Formula; Symmetry; Case; lab value; Theory; Remark; Highest zone-center phonon frequency [cm-1]
hexagonal Sb2Te; P-3m1; under biaxial strain of +1.5% in the (10-10) plane; Sb2Te (P-3m1): highest zone-centre phonon = 162 cm⁻¹ (film, Raman at room temperature); r2SCAN+D3(BJ); without LO-TO splitting; 176